First-principles data

- cubic perovskite SrFeO₃: vdW-DF magnetic moment per atom 0.71 μB per atom; vs observed: saturation moment per atom 0.7 μB (in a saturating field, 4 K, pulsed-field magnetization along [111])